Within DFT (r2SCAN), a neutral Al interstitial (Al_i) in HfZr3Al2C2 (space group P3m1) (32-atom cell) is found to have a near-Fermi-level density of states (DOS, window half-width ≈ 0.4 eV) of 0.303 states/eV per atom.

Fe5Pd7 (space group C2/m) was studied in MEAM (force field) (remark: without LO-TO splitting), where its top zone-centre optical mode equals 209 cm^-1.

Within hybrid DFT (HSE06), BaCaCoN2 (space group C2/m) is found to have a maximum local spin moment of 1.603 Bohr magnetons.

TiTa2Mo6(11-20) (space group P-31m) (7.7 Å film) was studied in hybrid DFT (HSE06), where its workfunction equals 4.07 eV.

CdSnZn2Te4(100) (space group C2/m) (13.7 Å film) was studied in DFT-PBEsol, where its surface energy γ equals 0.30 J m⁻².

Within DFT-PBEsol, La2Ir4GaSi3 (space group P-4m2) is found to have a near-Fermi-level density of states (DOS, window half-width ≈ 0.4 eV) of 0.556 states/eV per atom.

Mo8IrRuPt4Ni2 (space group Imm2) was studied in DFT-PBEsol, where its formation energy equals -0.11 eV/atom.

Within PET-OMat-S (machine-learned potential), Ba3RhC3N3(0001) (space group P6_3/m) (5.7 Å film) is found to have a surface energy γ of 0.33 J m⁻².

CoNiZnGe(110) (space group F-43m) (6.0 Å film) was studied in BEEF-vdW, where its workfunction equals 4.98 eV.

Within PET-OMat-S (machine-learned potential), iron diantimonide(010) (space group Pnnm) (6.4 Å film) is found to have a surface energy γ of 0.88 J m⁻².

Mo8Cr(110) (space group I4/mmm) (13.1 Å film) was studied in DFT-PBEsol, where its near-Fermi-level density of states (DOS, window half-width ≈ 0.2 eV) equals 0.781 states/eV per atom.

Within DFT-PBEsol, ZrMn2Pd9 (space group P4/mmm) is found to have a near-Fermi-level density of states (DOS, window half-width ≈ 0.4 eV) of 0.741 states/eV per atom, a spin polarization near EF of 12.16 % and a maximum local spin moment of 3.873 Bohr magnetons.

Within HSE06+D3(BJ), a nanosheet of titanium(IV) telluride (space group R-3m) (4 layers) is found to have a near-Fermi-level density of states (DOS, window half-width ≈ 0.2 eV) of 0.292 states/eV per atom.

Substitutional Cd on the Sb site (Cd_Sb) (4-fold site) in LaCu2Sb2 (space group Cmme) (1 in 12) was studied in r²SCAN-L, where its near-Fermi-level density of states (DOS, window half-width ≈ 0.4 eV) equals 0.268 states/eV per atom.

Within DFT-PBEsol, WRu2Si(110) (space group P4/mmm) (8.1 Å film) is found to have a near-Fermi-level density of states (DOS, window half-width ≈ 0.2 eV) of 0.772 states/eV per atom.

The (100) surface of Cd4ZnTe5 (space group I-4) (5.1 Å film) was studied in DFT (LDA) (remark: doubtful: it includes the strain energy of another functional's geometry), where its surface energy γ equals 0.48 J m⁻².

Within DFT-PBEsol, BaCuCrTeS2 (space group P2_1/m) (remark: doubtful: the gap is so narrow that the bands may be inverted) is found to have a directional harmonic mean hole mass ⟨1/mh*⟩⁻¹ of 0.884 m_e.

Substitutional Ga on the Sn site (Ga_Sn) in SnSb2Te4 (space group R-3m) (1 in 4) was studied in r²SCAN+rVV10, where its unit-cell parameter a equals 4.300 angstrom, its c lattice constant equals 41.68 angstrom, its average of the 6 shortest interatomic distances from the doping site equals 3.039 angstrom and its change in average atomic volume equals -2.432 %.

Within hybrid DFT (HSE06), Pd4BiP (space group Cm) is found to have a formation energy of -0.50 eV/atom.

A neutral Ni vacancy (V_Ni) (site 1 of 5) in CrNi14Ga (space group P4/mmm) (32-atom cell, from the pure elements) was studied in mBEEF (remark: doubtful: it includes the strain energy of another functional's geometry), where its ΔEf equals 1.46 eV.

Li substituting for Mg in SrCa3Mg (space group Pm-3m) (1 in 6) was studied in DFT (r2SCAN), where its unit-cell parameter a equals 8.519 angstrom, its average of the 8 shortest interatomic distances from the doping site equals 3.542 angstrom and its change in average atomic volume equals 0.093 %.

Within DFT (r2SCAN), ZrGe2O6 (space group P-31m) is found to have a volume of 10.5 Å³/atom.

Within DFT (LDA), cobalt monoboride (space group I4_1/amd) is found to have a near-Fermi-level density of states (DOS, window half-width ≈ 0.2 eV) of 0.739 states/eV per atom.

Within DFT (r2SCAN), Nb2NiSi2 (space group Immm) is found to have a unit-cell parameter a of 3.627 angstrom, a b lattice parameter of 5.038 angstrom and a c lattice constant of 7.735 angstrom.

Within rev-vdW-DF2, dihafnium silicide (space group P-62m) is found to have a volume of 18.9 Å³/atom.

γ′-GaSe (space group R-3m) was studied in r²SCAN+D3(BJ), where its B0 equals 31 GPa. When GaSe (P-6m2) is measured, the bulk modulus is 35.5 GPa (synchrotron X-ray diffraction in a diamond anvil cell).

Within PBEsol+D4, tribarium silicate (space group P-43m) is found to have an ε(0) of 15.2.

ScNiCu(100) (space group Cmcm) (5.9 Å film) was studied in DFT (r2SCAN), where its avg. NN distance rNN equals 2.478 angstrom, its vertical distance between the film's topmost and bottommost nuclei equals 3.946 angstrom and its minimum nearest-neighbour distance equals 2.428 angstrom.

2H-niobium disulphide was studied in GFN1-xTB (tight binding) (remark: doubtful: it relaxed to a cell whose proportions differ from the given one's by over 8%), where its near-Fermi-level density of states (DOS, window half-width ≈ 0.4 eV) equals 1.017 states/eV per atom.

Within r²SCAN+D3(BJ), Zr3S2Te2Se2 (space group P1) is found to have a ΔH_mix relative to Zr3S2Se4 (R3) and Zr3S2Te4 (R3) of 7.034 meV atom⁻¹.

Substitutional Ga on the Hg site (Ga_Hg) (site 2 of 2) in MgCdHgS3 (space group P3m1) (1 in 6) was studied in hybrid DFT (HSE06) (remark: doubtful: the k-mesh, or the interpolation on it, may be too coarse), where its theoretical maximum bandgap in the neighbourhood of the Fermi energy equals 0.754 eV, its total magnetization of the cell equals 0.000 Bohr magnetons and its maximum local spin moment equals 0.000 Bohr magnetons.

Within hybrid DFT (HSE06), a film with its surfaces parallel to the (11-20) planes of FrCrSe2 (about 8 Å thick (on the ordered crystal's own axes), with Na for the outermost Fr) is found to have a theoretical bandgap of 0.99 eV.